DFT results

LaCoPoO$_{6}$ in P312, (0001)-plane biaxial strain: +1.5% / PBEsol (remark: without LO-TO splitting) / highest optical phonon frequency at Γ: 634 cm⁻¹
PbSnTeSe in P2$_{1}$/m, strained +1.2% in shear between [100] and [010] / r2SCAN (remark: without LO-TO splitting) / highest optical phonon frequency at Γ: 123 cm⁻¹
Sn2TiSe4Te2 in C2/m, at 1.5 GPa / r2SCAN+D3(BJ) (remark: without LO-TO splitting) / highest optical phonon frequency at Γ: 259 cm⁻¹
Mg2SiO4 in P-3m1, +3% biaxial strain in the (0001) plane, other dimensions held / PBEsol (remark: without LO-TO splitting) / highest optical phonon frequency at Γ: 931 cm⁻¹; vs experimental value: unstrained Mg2SiO4 (Fd-3m): highest zone-centre phonon = 834 cm⁻¹ (Raman)
SrSnO3 in C2/m, on the lattice of CaSnO3 / r2SCAN (remark: without LO-TO splitting) / highest optical phonon frequency at Γ: 749 cm⁻¹
HfCo$_{2}$In in Fm-3m / r2SCAN (remark: without LO-TO splitting) / highest optical phonon frequency at Γ: 209 cm⁻¹
Cs$_{2}$K$_{2}$ZnSb$_{2}$ in R-3m / PBEsol (remark: without LO-TO splitting) / highest optical phonon frequency at Γ: 277 cm⁻¹
L10 AuCu, -2% axial strain in the [100] direction / HSE06 (remark: without LO-TO splitting) / highest optical phonon frequency at Γ: 186 cm⁻¹
InAl4P3As2 in R3m, at 3 GPa / PBEsol (remark: without LO-TO splitting) / highest optical phonon frequency at Γ: 472 cm⁻¹
Cs2SrCaI2Br4 in I4/mmm / HSE06 (remark: without LO-TO splitting) / highest optical phonon frequency at Γ: 199 cm⁻¹
ordered In$_{0.25}$Al$_{0.75}$P$_{0.5}$Sb$_{0.5}$ in R3m, (0001)-plane biaxial strain: +0.5% / HSE06 (remark: without LO-TO splitting) / highest optical phonon frequency at Γ: 436 cm⁻¹
LiHf4InC2 in P-6m2 / PBEsol (remark: without LO-TO splitting) / highest optical phonon frequency at Γ: 611 cm⁻¹